Computed values

rev-vdW-DF2 predicts that B2AsN (space group P-4m2) (+1.5% biaxial strain in the (001) plane, other dimensions held) (remark: without LO-TO splitting) has a highest zone-center phonon frequency of 816 cm-1.
GGA-PBEsol gives CuScO2 (space group Pna21) (on the lattice of CuGaO2) (remark: without LO-TO splitting) a highest zone-center phonon frequency of 624 cm-1.
rVV10 predicts that orthorhombic BSeF (space group Amm2) (remark: without LO-TO splitting) has a highest zone-center phonon frequency of 1267 cm-1.
r²SCAN predicts that tetragonal MgCdZn<sub>2</sub>O<sub>4</sub> (space group I-42m) (remark: without LO-TO splitting) has a highest zone-center phonon frequency of 553 cm-1.
r²SCAN gives monoclinic MgCd<sub>3</sub>S<sub>4</sub> (space group C2/m) (in the MgCd<sub>3</sub>Se<sub>4</sub> lattice) (remark: without LO-TO splitting) a highest zone-center phonon frequency of 251 cm-1.
GGA-PBEsol gives monoclinic rubidium bisulfide (space group P2<sub>1</sub>/m) (remark: without LO-TO splitting) a highest zone-center phonon frequency of 2563 cm-1.
PET-OMAD-S (machine-learned potential) gives orthorhombic BaSrPd<sub>2</sub>Al<sub>4</sub> (space group Amm2) (remark: without LO-TO splitting) a highest zone-center phonon frequency of 312 cm-1.
GGA-PBEsol gives monoclinic Ga<sub>3</sub>BAsSb<sub>2</sub>P (space group Pm) (remark: without LO-TO splitting) a highest zone-center phonon frequency of 636 cm-1.
r²SCAN predicts that orthorhombic Y<sub>2</sub>Se<sub>2</sub>Te (space group Immm) (remark: without LO-TO splitting) has a highest zone-center phonon frequency of 198 cm-1.
r²SCAN predicts that bromellite (beryllium monoxide) (remark: without LO-TO splitting) has a highest zone-center phonon frequency of 890 cm-1. Experimentally, it has a highest zone-centre phonon of 1097 cm⁻¹ (bromellite, Raman).
PET-OMAD-S (machine-learned potential) predicts that CaIrSn (space group P4/nmm) (at 6 GPa) (remark: without LO-TO splitting) has a highest zone-center phonon frequency of 231 cm-1.
GGA-PBEsol gives rhombohedral Ga<sub>2</sub>AlBP<sub>4</sub> (space group R3m) (-2.25% biaxial strain parallel to (11-20)) (remark: without LO-TO splitting) a highest zone-center phonon frequency of 746 cm-1.
r²SCAN gives tetragonal AZTS (space group I-42m) (-0.5% biaxial strain parallel to (110)) (remark: without LO-TO splitting) a highest zone-center phonon frequency of 340 cm-1.
r²SCAN predicts that trigonal BaRhAsO<sub>6</sub> (space group P312) (remark: without LO-TO splitting) has a highest zone-center phonon frequency of 699 cm-1.
SOGGA gives tetragonal Rb<sub>2</sub>CdF<sub>2</sub>I<sub>2</sub> (space group I4/mmm) (remark: without LO-TO splitting) a highest zone-center phonon frequency of 217 cm-1.
PET-OMAD-S (machine-learned potential) predicts that tetragonal anhydrous magnesium sulfate (space group I4<sub>1</sub>/amd) (remark: without LO-TO splitting) has a highest zone-center phonon frequency of 1148 cm-1. In the lab, MgSO4 (Pnma) shows a highest zone-centre phonon of 1256 cm⁻¹ (powder, Raman spectroscopy).
r²SCAN gives rhombohedral InGa<sub>4</sub>P<sub>2</sub>Sb<sub>3</sub> (space group R3m) (external pressure of 1 GPa) (remark: without LO-TO splitting) a highest zone-center phonon frequency of 360 cm-1.
GGA-PBEsol gives rhombohedral ZnHOF (space group R3m) (starting from the monoclinic Cm structure) (remark: without LO-TO splitting) a highest zone-center phonon frequency of 3152 cm-1.
GGA-PBEsol predicts that monoclinic RbNaTeBr<sub>4</sub>Cl<sub>2</sub> (space group C2) (remark: without LO-TO splitting) has a highest zone-center phonon frequency of 247 cm-1.
GGA-PBEsol predicts that Sc4PdNi2Cu (space group R-3m) (+1% biaxial strain in the (10-10) plane, other dimensions held) (remark: without LO-TO splitting) has a highest zone-center phonon frequency of 252 cm-1.
HSE gives Cs2LiInCl6 (space group P-3m1) (+0.75% uniaxial strain along [1-100]) (remark: without LO-TO splitting) a highest zone-center phonon frequency of 325 cm-1. As measured, unstrained Cs2LiInCl6 (R-3m) has a highest zone-centre phonon of 321 cm⁻¹ (powder, Raman).
r2SCAN+D3(BJ) gives monoclinic As2Se3 (space group P21/c) (-3% uniaxial strain along [001]) (remark: without LO-TO splitting) a highest zone-center phonon frequency of 286 cm-1.
GGA-PBEsol gives orthorhombic V<sub>2</sub>Ni<sub>2</sub>PtPd (space group Pmm2) (-1.5% biaxial strain parallel to (100)) (remark: without LO-TO splitting) a highest zone-center phonon frequency of 290 cm-1.
LDA predicts that orthorhombic cobalt arsenide sulfide (space group Pmn2<sub>1</sub>) (strained +3.6% in shear between [010] and [001]) (remark: without LO-TO splitting) has a highest zone-center phonon frequency of 430 cm-1.
PET-OMAD-S (machine-learned potential) gives trigonal Mg<sub>3</sub>Cd<sub>3</sub>Se<sub>5</sub>Te (space group P3m1) (remark: without LO-TO splitting) a highest zone-center phonon frequency of 294 cm-1.
vdW-DF-C09 predicts that tetragonal Hg<sub>2</sub>SnGeP<sub>4</sub> (space group I-4) (remark: without LO-TO splitting) has a highest zone-center phonon frequency of 358 cm-1.
PET-OMat-S (machine-learned potential) gives monoclinic Y<sub>4</sub>SiSeS<sub>2</sub> (space group P2/m) (remark: without LO-TO splitting) a highest zone-center phonon frequency of 323 cm-1.
r²SCAN gives CaO (space group P63/mmc) (remark: without LO-TO splitting) a highest zone-center phonon frequency of 535 cm-1. As measured, CaO (Fm-3m) has a highest zone-centre phonon of 311 cm⁻¹.
HSE predicts that cubic TiOs<sub>2</sub>Pb (space group Fm-3m) (remark: without LO-TO splitting) has a highest zone-center phonon frequency of 213 cm-1.
GGA-PBEsol predicts that trigonal GaAl<sub>7</sub>P<sub>8</sub> (space group P3m1) (remark: without LO-TO splitting) has a highest zone-center phonon frequency of 478 cm-1.
PET-OMat-S (machine-learned potential) predicts that tetragonal Ti<sub>2</sub>HfZn (space group I4/mmm) (remark: without LO-TO splitting) has a highest zone-center phonon frequency of 252 cm-1.
GGA-PBEsol gives cubic Mn<sub>2</sub>OsSn (space group F-43m) (remark: doubtful; without LO-TO splitting) a highest zone-center phonon frequency of 239 cm-1.